{"compound": "VOF₃", "space_group": "Cc", "method": "r2SCAN+rVV10", "net magnetic moment [μB per atom]": 0.00}
{"compound": "LaN", "space_group": "I4mm", "method": "DFT-r2SCAN", "volume [Å³ per atom]": 18.8, "experiment": "LaN (Fm-3m): volume 18.30 Å³/atom (diffraction)"}
{"compound": "CsTa₃Se₆", "space_group": "P6̄2m", "method": "DFT-PBE", "density [g/cm³]": 6.42, "energy above competing phases [meV/atom]": -95, "cohesive energy [eV/atom]": 5.07, "states at Fermi level [per eV per atom]": 0.55}
{"compound": "HS–Si–O–Si–H dimers", "method": "DFT-PBE", "strain and crowding energy [eV per dimer]": 0.12, "ionisation energy [eV]": 4.91}
{"compound": "Y₂H₃S", "space_group": "P4/nmm", "method": "r2SCAN+rVV10", "net magnetic moment [μB per atom]": 0.04}
{"compound": "Li2AuGe", "space_group": "F-43m", "method": "DFT-PBE", "net magnetic moment [μB per atom]": 0.00}
{"compound": "GaTi4VO12", "space_group": "P1", "method": "r2SCAN+rVV10", "energy above competing phases [meV/atom]": 27}
{"compound": "NaSi2N3", "space_group": "Cmc21", "method": "DFT-HSE06", "computed band gap [eV]": 5.76}
{"compound": "ZrRuSi", "space_group": "Pnma", "system": "(101) surface", "method": "PET-MAD", "adsorption energy of whole N2 by a learned potential, which relaxed the structures [eV]": -1.30}
{"compound": "Eu₂Pd₂In", "space_group": "C2/c", "system": "(111̄) surface", "method": "RPBE", "adsorption energy of C by RPBE [eV]": 3.39}
{"compound": "calcite-type ScBO₃", "method": "BEEF-vdW", "density [g/cm³]": 3.34, "experiment": "density 3.47 g/cm³ (calcite, X-ray)"}
{"compound": "beryllium-doped GaP with a dopant concentration of 10^17 cm⁻³, grown at 900 °C and anion share 0", "method": "VASP (PBEsol)", "log10 of the holes per cm³": 16.98, "acceptor level [eV]": 0.0392, "supersaturation [eV]": -1.11}
{"compound": "TlAs₄O₆Br", "space_group": "P6/mmm", "method": "optB86b-vdW", "density [g/cm³]": 5.13, "energy above competing phases [meV/atom]": -3}
{"compound": "arsenic-doped CdTe containing 20 mol% ZnTe, with a dopant concentration of 10^17.6 cm⁻³, grown at 520 °C and anion share 0.2", "method": "HSE (33% exchange) defect energies with mass action", "log10 of the holes per cm³": 17.39, "log10 of the compensating charge per cm³": 16.2, "supersaturation [eV]": -0.109}
{"compound": "Sr2As2O7", "space_group": "C2/m", "method": "DFT-r2SCAN", "net magnetic moment [μB per atom]": 0.00}
{"compound": "OV (q = 0) in 3C-SiC with strain components (−1%, −1%, 0%) and isotope fractions of 1.13% C-13 and 0.5% Si-29", "method": "r2SCAN hyperfine tensors", "nuclear memories per centre": 0.215}
{"compound": "Zr₂CdC", "space_group": "P6₃/mmc", "method": "r2SCAN+rVV10", "volume [Å³ per atom]": 18.2}
{"compound": "Li₂RaBaH₆", "space_group": "P4/mmm", "method": "DFT-r2SCAN", "volume [Å³ per atom]": 13.4}
{"compound": "ordered In₀.₅Al₀.₅I₂", "space_group": "I4̄2m", "method": "HSE06+D3", "computed band gap [eV]": 3.26}
{"compound": "LaScSe₃", "space_group": "Pnma", "system": "(111) surface", "method": "r2SCAN+rVV10", "surface energy [J/m²]": 0.86}
{"compound": "ReAlSi", "space_group": "P4/nmm", "method": "DFT-r2SCAN", "volume [Å³ per atom]": 13.5}
{"compound": "LiAl₃B₂O₈", "space_group": "Pmc2₁", "system": "neutral boron vacancy defect (VB), boron-rich environment", "method": "DFT-r2SCAN", "formation energy [eV]": 9.61}
{"compound": "ScGaSeS₂", "space_group": "P3̄m1", "method": "r2SCAN+rVV10", "formation energy [eV per atom]": -1.44}
{"compound": "HF with added CF₃CO₂H (10000 Pa, 260 °C)", "method": "Our DFT code (PBE-D3)", "remark": "the pressure is the additive's, beside 1,000 Pa of HF", "helper's saddle energy on nitride [eV]": -0.64, "helper's share of the nitride's rate": 0.90, "helper's saddle energy on oxide [eV]": 0.03, "log10 of the nitride's etch rate in nm/min": 0.53, "log10 of the selectivity for nitride": 3.83}
{"compound": "stibioclaudetite (SbAsO₃)", "system": "(010) surface", "method": "band alignment in G0W0 (on r2SCAN's bands)", "ionisation energy by G0W0 [eV]": 7.09, "electron affinity by G0W0 at the most stable face [eV]": 1.97}
{"compound": "germanium grown at 900 °C with gallium and tin doping concentrations of 10^20.4 and 10^20 cm⁻³", "method": "Our DFT code (r2SCAN)", "remark": "in holes, at the solubility limit", "log10 of the doping limit per cm³": 20.94}
{"compound": "Zr₃Hg", "space_group": "Pm3̄m", "method": "DFT-r2SCAN", "formation energy [eV per atom]": -0.16}
{"compound": "LaCo4B4", "space_group": "P42/n", "method": "DFT-r2SCAN", "volume [Å³ per atom]": 10.5}
{"compound": "CaP2SO9", "space_group": "P21", "method": "DFT-PBEsol", "energy of Ce³⁺'s relaxed 5d level [eV]": 4.06}
{"compound": "Cr₅Ge₃", "space_group": "I4/mcm", "method": "DFT-r2SCAN", "largest atomic moment [μB]": 3.04, "magnetisation [T]": 0.00, "size of the spin polarisation at Fermi level [%]": 0.0}
{"compound": "RhCu₂Be₂", "space_group": "P2/m", "system": "(001) surface", "method": "PET-MAD", "transition-state energy for splitting N2 by a learned potential, which relaxed the structures [eV]": 1.13, "adsorption energy of whole N2 by a learned potential, which relaxed the structures [eV]": -0.26, "energy of N2's fragments side by side by a learned potential, which relaxed the structures [eV]": -1.21}
{"compound": "CrUO₅(SeO₄)", "space_group": "P1̄", "method": "r2SCAN+rVV10", "net magnetic moment [μB per atom]": 0.00}